C₁₀H₇BrClNO (P-1) / HSE / calculated direct band gap: 3.48 eV / calculated Eg (with SOC): 3.45 eV
Y2NiTiO6 (R3) / r²SCAN+U / cell volume per atom: 12 Å^3/atom
V₂NaKO₆ (C2/c) / HSE / calculated bandgap: 4.9 eV
Sn₄Cu₃U₃ (I-43d), 119Sn Mössbauer spectrum / r²SCAN / δ(Sn) relative to CaSnO₃ or SnO₂: 1.85 mm/s
Ag₄Ca₂Sr (Immm) / r²SCAN / shear modulus: 16.8 GPa / E-modulus: 44.3 GPa / Poisson's ratio: 0.32 / volumetric mass density: 5.30 g/cm3 / bulk modulus of elasticity: 38.7 GPa / Ranganathan–Ostoja-Starzewski anisotropy index: 0.43
Zn₃RhSr (P4/nmm) / r²SCAN / dip position in the reflection spectrum: 400 nm / reflectivity at the bottom of the spectral dip: 39 %
Nb4C2SbAs (P-6m2) / r²SCAN / electric field gradient Vzz at As: -4.02 ×10²¹ V/m² / asymmetry parameter of the electric field gradient at As: 0.00 / As quadrupolar coupling magnitude: 30.3 MHz / highest-frequency As NQR line: 15.1 MHz
Sn₂MgLa₂ (P4/mbm) / r²SCAN / imaginary dielectric function ε2 (interband only) at 3 eV: 15 / imaginary dielectric function ε2 (interband only) at 5 eV: 7.2
CeCs₂AsS₃Cl₂ (Pnma) / r²SCAN+rVV10 shifted to the HSE06 gap / RI at 589 nm (along a): 1.94 / RI at 589 nm (along b): 2.05 / n (E ∥ c, λ = 589 nm): 1.97
La3Co4Sn13 (Pm-3n) / r²SCAN / cell volume per atom: 22 Å^3/atom [expt.: volume 22.42 Å³/atom (diffraction)]
WSb₂O₆ (P2₁) / r²SCAN / W 5d electron count per atom (filled states): 3.1 / VBM-referenced center of mass of the occupied W 5d partial DOS: -5.01 eV / Sb 5s electron count per atom (filled states): 1.6 / VBM-referenced center of mass of the occupied Sb 5s partial DOS: -5.80 eV / Sb 5p electron count per atom (filled states): 1.5 / VBM-referenced center of mass of the occupied Sb 5p partial DOS: -3.52 eV
Sr3CuAg2 (Pnma) / r²SCAN / average Bader charge of Sr: 1.25 e / average Bader charge of Cu: -0.84 e / average Bader charge of Ag: -1.46 e